DFT results

* chernovite (YAsO4): LDA calculated minimum direct band gap 3.562 eV
* 2H-GaCuO2 (space group P63/mmc): HSE06+D3(BJ)-ATM calculated VBM–CBM gap 2.19 eV; vs lab value: GaCuO2 (delafossite): optical gap 3.6 eV (direct absorption edge)
* LiVNBr (space group P-6m2, no. 187), at 2 GPa: PBE+D3(BJ) lattice parameter a 3.002 Å, lattice parameter c 12.35 Å, ρ 5.231 g/cm^3, avg. NN distance r_NN 2.185 Å, shortest V–neighbor distance in the first coordination shell 2.094 Å, maximum distance from V to its first-shell neighbors 2.512 Å
* TiVZrS6, atomically thin sheet: PBEsol magnetic moment 0.07 μB per atom
* Cd3S2Se (space group P-3m1, no. 164), +1.5% biaxial strain in the (10-10) plane: r²SCAN (remark: doubtful: it includes the strain energy of another functional's geometry) strain energy E_s 0.118 meV atom⁻¹
* GaAl5P3Sb3 (space group Cm, no. 8): PET-OMat-S (machine-learned potential) average volume per atom 25.3 Å^3/atom
* InAlSb2 (space group P3m1, no. 156): LDA (VWN) calculated minimum direct band gap 0.168 eV
* Mn6ZnGaC2 (space group P4/mmm): PBE calculated VBM–CBM gap 0.00 eV
* AlN, atomically thin sheet, +0.8% biaxial strain in its plane: PBE CBM depth below vacuum 2.50 eV
* Cs2SnGeI6 (space group P4/m, no. 83): SevenNet-l3i5 (machine-learned potential) second-order elastic constant C44 5.55 GPa
* HfZrO4 (space group Cmmm): PBEsol (remark: without LO-TO splitting) top zone-centre optical mode 784 cm^-1
* TiNbRu2 (space group Fm-3m, no. 225): LDA (remark: doubtful) DOS within ~0.2 eV of E_F 0.910 states/eV per atom
* ThCr2Si2-type BaPd2As2 (space group I4/mmm), +1.2% biaxial strain in the (001) plane: PET-MAD-S 1.6 (machine-learned potential) average volume per atom 21.5 Å^3/atom
* Ga3B3N5As (space group P3m1, no. 156), -1.6% biaxial strain in the (0001) plane: PBEsol (remark: doubtful) DOS within ~0.4 eV of E_F 0.112 states/eV per atom
* CaLu2ZrCu4 (space group R-3m, no. 166): PBE lattice parameter a 4.777 Å, lattice parameter c 23.89 Å, ρ 7.761 g/cm^3, avg. NN distance r_NN 2.827 Å, shortest Zr–neighbor distance in the first coordination shell 2.777 Å, maximum distance from Zr to its first-shell neighbors 2.881 Å
* HfTaNb2N4 (space group Pmm2, no. 25): PET-OMat-S (machine-learned potential) (remark: without LO-TO splitting) top zone-centre optical mode 647 cm^-1
* Ag (space group Fm-3m): PBE polycrystalline Poisson's ratio ν (Hill average) 0.364, polycrystalline longitudinal sound velocity 3.593 km s⁻¹, v_t (polycrystal) 1.661 km s⁻¹, Debye temperature Θ_D from the average sound velocity 213.1 K; vs lab value: Poisson's ratio 0.367 (293 K, isotropic aggregate), longitudinal speed of sound 3.7 km/s (298 K, approximate typical value), transverse speed of sound 1600 m/s, Debye temperature 227.3 K (compiled low-temperature limit)
* Sc5AlN6 (space group C2/m, no. 12): HSE06 calculated VBM–CBM gap 1.19 eV
* MgO2 (space group Pa-3): PET-MAD-S 1.6 (machine-learned potential) average volume per atom 9.4 Å^3/atom
* CaCoO2 (space group P4/mmm, no. 123), +1.6% uniaxial strain along [100]: PBE magnetic moment 0.51 μB per atom
* SrCu2Al2O6 (space group I4/mcm, no. 140): MACE-MPA-0 (machine-learned potential) average volume per atom 14.1 Å^3/atom
* Ag6AlSb (space group Pmm2, no. 25), +2% uniaxial strain along [010]: PBE DOS within ~0.2 eV of E_F 0.279 states/eV per atom, strain energy E_s 0.497 meV atom⁻¹, σ (uniaxial, tension positive) 0.341 GPa
* ZnSiN2 (space group R3m, no. 160): PET-MAD-S 1.6+D3(BJ) (machine-learned potential) lowest zone-center optical phonon frequency (negative if imaginary) 180.9 cm^-1
* Mo2SSeTe2 (space group P3m1, no. 156): GW (G0W0@PBE) calculated minimum direct band gap 1.332 eV